First-principles data

A sheet of CuSnO2 (+2% uniaxial strain along a shortest lattice vector) was studied in r2SCAN (remark: doubtful), where its DOS within ~0.2 eV of EF equals 0.212 states/eV per atom.
ordered Ta₀.₅Nb₀.₅N (space group P3m1) (+1% [112̄0] uniaxial strain) was studied in rSCAN, where its calculated band-gap energy equals 0.00 eV.
NbTaCN (space group P3m1) (+1.2% [0001] uniaxial strain) was studied in r2SCAN, where its ⟨ε⊥⟩ equals -0.180 %.
Within LDA, Pd3Sn (space group P-6m2) (+2.4% biaxial strain in the (0001) plane) is found to have a DOS within ~0.2 eV of EF of 0.697 states/eV per atom, a mean magnitude of the group velocity on the Fermi surface of 3.874 10⁵ m/s, a strain energy Es of 6.108 meV/atom and an average in-plane normal stress (+ tensile, − compressive) of 2.550 GPa.
Al₅CuMoW (space group P4/mmm) was studied in PBEsol, where its DOS within ~0.2 eV of EF equals 0.125 states/eV per atom.
Within rev-vdW-DF2, hafnium ditelluride (space group P3̄m1) (+2.4% strain along the [0001] axis, no transverse cell relaxation) is found to have a min. optical phonon freq. at Γ (imag. as negative) of 87.77 cm-1.
alpha-cristobalite silicon dioxide (space group P4₁2₁2) (+2% strain along the [001] axis, no transverse cell relaxation) was studied in SevenNet-l3i5 (machine-learned potential), where its strain energy Es equals 0.902 meV/atom and its uniaxial stress (+ tensile, − compressive) equals 0.941 GPa.
In3GaN4 (space group P3m1) was studied in LAK, where its electron effective mass equals 0.06 m₀.
Within PBE, ordered Hg₀.₅Zn₀.₅S (space group P6₃mc) is found to have an electron effective mass of 0.06 m₀.
NbLa₃O₇ (space group Cmcm) (+2.4% strain along the [100] axis, no transverse cell relaxation) was studied in LDA, where its calculated band-gap energy equals 2.86 eV. Measurements on unstrained NbLa3O7 (phase not stated) find a band gap of 3.9 eV (powder).
Within r2SCAN, AlCuAuPt (space group Pmmm) (at 9 GPa) is found to have a calculated band-gap energy of 0.00 eV.
Within MACE-MPA-0 (machine-learned potential), ordered Si₀.₅Ge₀.₂₅Sn₀.₂₅ (space group P3m1) (at 2 GPa) is found to have a cell volume per atom of 24.1 Å³/atom.
Within PBE, AlNb₄C₃ MAX phase (at 8 GPa) is found to have a cell volume per atom of 12.6 Å³/atom.
Within PBEsol, alpha-lead(IV) oxide (biaxial ε∥ = +1%, (100) plane) is found to have a calculated band-gap energy of 0.00 eV. Measurements on unstrained PbO2 (β, P42/mnm) find an optical gap of 1.7 eV.
PbCdSSe (space group R3m) was studied in PET-OMAD-S (machine-learned potential), where its ΔHf equals -0.52 eV per atom.
Within HSE06@PBE, Al₃Ga₂InP₆ (space group Pm) (biaxial ε∥ = +0.5%, (010) plane) is found to have a calculated min. direct gap of 2.178 eV.
Within PBEsol, Ti₂Pb₃O₇ (space group I4/mmm) is found to have a density of 8.747 g cm⁻³, a mean nearest-neighbour (NN) spacing of 2.120 Å, a unit-cell parameter a of 3.907 Å, a lattice parameter c of 20.63 Å and a Ti-site bond length averaged over the 6 nearest neighbours of 1.960 Å.
AlBN₂ (space group P3̄m1) (at 3 GPa) was studied in PBE+D3(BJ), where its unit-cell parameter a equals 2.857 Å, its lattice parameter c equals 12.67 Å, its density equals 2.440 g cm⁻³, its mean nearest-neighbour (NN) spacing equals 1.650 Å, its minimum distance from Al to its nearest neighbors equals 1.650 Å and its distance from aluminum to the furthest atom in its first coordination sphere equals 1.650 Å.
monoclinic ZrO2 (space group P21/c) (+0.75% biaxial strain in the (001) plane) was studied in rigid-ion Morse (force field), where its strain energy Es equals 2.198 meV/atom and its average in-plane normal stress (+ tensile, − compressive) equals 3.973 GPa.
Within SevenNet-0 (machine-learned potential), MnVAs2 (space group P-3m1) (remark: without LO-TO splitting) is found to have an ω_max(Γ) of 252 cm-1.
InZn₅Eu₂ (space group Cmcm) was studied in PBE+U, where its maximum site-projected spin moment equals 6.760 μ_B.
Within PBE+rVV10L, a sheet of Mo2SSe3 (+2% uniaxial strain in its plane, at right angles to a shortest lattice vector, other dimensions held) is found to have a calculated band-gap energy of 1.44 eV.
An isolated sheet of Bi₂ZrHfBr₂ was studied in PBE, where its work function φ equals 4.26 eV.
Within MACE-MPA-0 (machine-learned potential), rhombohedral Bi (space group R-3m) (+1.5% uniaxial strain along [1-100]) is found to have a cell volume per atom of 37.0 Å³/atom. As measured, unstrained Bi (R-3m) has a volume of 35.38 Å³/atom (diffraction).